DFT results

In experiments on InAs (F-43m), the work function is 4.55 eV (300 K, photoelectric emission). The (001) surface of rock-salt InAs (Fm-3m) (11.3 Å film) was studied in PBE+D3(BJ), where its electron work function equals 4.47 eV.
Within DFT-HSE06, a (001) film of Rb2CaH4 (about 15 Å thick, with Br for the outermost H) is found to have an electron affinity (EA) of 1.80 eV.
TiSi (100) (Cmmm) (d<sub>slab</sub> = 5.5 Å) was studied in DFT (LDA), where its density of states within about 0.2 eV of the Fermi energy equals 0.973 states/eV per atom.
When Bi (phase not stated) is measured, the mean surface energy is 0.55 J/m² (523 K). Within DFT-PBE, rhombohedral Bi (11-20) (R-3m) (d<sub>slab</sub> = 4.6 Å) is found to have a surface energy σ of 0.23 J m⁻².
GeSiO<sub>4</sub> (100) (P-42<sub>1</sub>m) (d<sub>slab</sub> = 4.3 Å) was studied in DFT-PBEsol, where its electron affinity (EA) equals 5.49 eV.
Within DFT-PBE, CoCu<sub>3</sub> (Pm-3m) is found to have a magnetic moment per atom of 0.31 μ_B/atom.
Within DFT (LDA), Ge2SiC (P3m1) is found to have a density of states within about 0.4 eV of the Fermi energy of 0.141 states/eV per atom.
Within PBE+D3, CaHgSb (10-10) (P-62m) (d<sub>slab</sub> = 20.7 Å) (remark: doubtful) is found to have a density of states within about 0.2 eV of the Fermi energy of 0.268 states/eV per atom.
Within PET-MAD-S 1.6 (machine-learned potential), Al<sub>Ru</sub>[0] in CsCl-type RuAl (32-atom host supercell, Ru-rich regime) is found to have an E<sub>form</sub> of 1.49 eV.
Within SCAN, O<sub>N</sub> in Zr<sub>3</sub>N<sub>2</sub> (R-3c) (on 1 of 12 sublattice sites) is found to have a density of states within about 0.4 eV of the Fermi energy of 0.414 states/eV per atom.
Experiment gives YTaO4 (P2/c) a formation enthalpy of -2067 kJ/mol, or -3.571 eV/atom (M' monoclinic, powder, 298 K, oxide melt solution calorimetry with literature oxide enthalpies). M'-type YTaO<sub>4</sub> was studied in DFT-PBE, where its ΔH<sub>f</sub> equals -3.29 eV per atom.
Within DFT-PBE, Vac<sub>Y</sub>[0] in YNi<sub>2</sub>Ge<sub>2</sub> (I4/mmm) (25-atom supercell, elemental reference states) is found to have an E<sub>form</sub> of 4.13 eV.
Within DFT (LDA), the (001) surface of B20 CoGe (P213) (9.2 Å film) is found to have an electron work function of 4.50 eV.
Ga substituting for Ge in GeSi2O6 (C2) (1 in 4) was studied in DFT-PBEsol, where its substitution energy equals 2.13 eV.
A (11-20) slab of CdHgTe<sub>2</sub> (~9 Å thick ({110} of the parent cubic lattice), outermost Te replaced by S) was studied in DFT-HSE06, where its calculated direct band gap equals 1.267 eV.
Experiment gives Sb4S3Se3 (alloy, Pnma) a band gap of 1.33 eV (nanostructure, optical absorption). Within PBE0@PBE, a 2D sheet of Sb<sub>4</sub>S<sub>3</sub>Se<sub>3</sub> (Pmc2<sub>1</sub>) (2 layers thick) is found to have a calculated direct band gap of 2.134 eV.
Within DFT-PBEsol, Cl substituting for O in rutile SnO2 (P42/mnm) (under -0.8% of biaxial strain in the (001) plane, 1 in 16) is found to have a substitution energy of 3.98 eV.
Within HSE06+D3(BJ), the (11-20) surface of rhombohedral Al4C3 (R-3m) (6.7 Å film) is found to have an E<sub>vac</sub> − E<sub>VBM</sub> of 5.24 eV.
Cu<sub>i</sub>[0] in Pb<sub>4</sub>TeSe<sub>3</sub> (Pm-3m) (32-atom supercell, elemental reference states) was studied in DFT-PBEsol, where its E<sub>form</sub> equals 0.83 eV.
Experiment gives HfC (phase not stated) a mean surface energy of 1.825 J/m² (1773 K, multiphase equilibrium). Within PET-OMat-S (machine-learned potential), NaCl-type HfC (001) (d<sub>slab</sub> = 9.3 Å) is found to have a surface energy σ of 1.74 J m⁻².
Within DFT-PBEsol, Ca<sub>3</sub>SnTa<sub>4</sub>O<sub>14</sub> (R-3m) (remark: doubtful: the cell and its end members may not have kept one structure) is found to have an excess enthalpy over a mechanical mixture of Fd-3m Ca<sub>2</sub>Ta<sub>2</sub>O<sub>7</sub> and Fd-3m Sn<sub>2</sub>Ta<sub>2</sub>O<sub>7</sub> of -4.867 meV per atom.
Within PBE+D3(BJ), a 2D sheet of SiSSe (P3m1) (5 layers thick) (remark: doubtful) is found to have an electron work function of 5.91 eV.
As measured, ZnS (zincblende, F-43m) has an electron affinity of 3.9 eV. The (10-10) surface of 4H-ZnS (P63mc) (16.7 Å film) was studied in PBEsol+D3, where its electron affinity (EA) equals 4.18 eV.
Co<sub>4</sub>Cu (001) (Immm) (d<sub>slab</sub> = 6.1 Å) was studied in DFT-PBE, where its electron work function equals 4.01 eV.
Measurements on Si0.5Ge0.5 (alloy, amorphous) find an optical gap of 1.43 eV (film, hydrogenated a-Si,Ge:H, about 50 at.% Ge, magnetron sputtered, Tauc plot). Within PW91, SiGe (P3m1) is found to have a calculated largest gap near E<sub>F</sub> of 0.439 eV and a calculated electronic gap between occupied and empty levels of 0.439 eV.
Within rev-vdW-DF2, Sn<sub>2</sub>SeTe (C2/m) is found to have a mean interlayer spacing ⟨d⟩ of 6.068 Å.
TlIn (R-3m) was studied in DFT-PBE, where its density of states within about 0.2 eV of the Fermi energy equals 0.508 states/eV per atom and its avg. Fermi velocity v<sub>F</sub> equals 11.30 10⁵ m/s.
TaMoS<sub>3</sub>Se (P3m1) was studied in DFT-r2SCAN, where its density of states within about 0.4 eV of the Fermi energy equals 0.324 states/eV per atom.
Within DFT-PBE, Mo<sub>Al</sub>[0] (site 2 of 5) in WMoAl<sub>10</sub> (P312) (simulation box of 36 atoms) is found to have a density of states within about 0.4 eV of the Fermi energy of 0.306 states/eV per atom.
GeSb<sub>2</sub>S<sub>2</sub>Te<sub>2</sub> (R3m) was studied in DFT (LDA), where its B<sub>0</sub> equals 48 GPa.
Vac<sub>Ti</sub>[0] (site 4 of 4) in ZrTiSiGe (Pm) (32-atom supercell, elemental reference states) was studied in DFT-PBEsol, where its E<sub>form</sub> equals 2.68 eV.
TiNbP2 (Imm2) was studied in DFT-PBE, where its density of states within about 0.2 eV of the Fermi energy equals 0.965 states/eV per atom, its avg. Fermi velocity v<sub>F</sub> equals 1.998 10⁵ m/s, its Voigt–Reuss–Hill shear modulus equals 87.67 GPa, its Young's modulus (Voigt–Reuss–Hill average) equals 222.4 GPa, its polycrystalline Poisson's ratio ν (Hill average) equals 0.268 and its isotropic aggregate V<sub>P</sub> equals 7.206 km/s.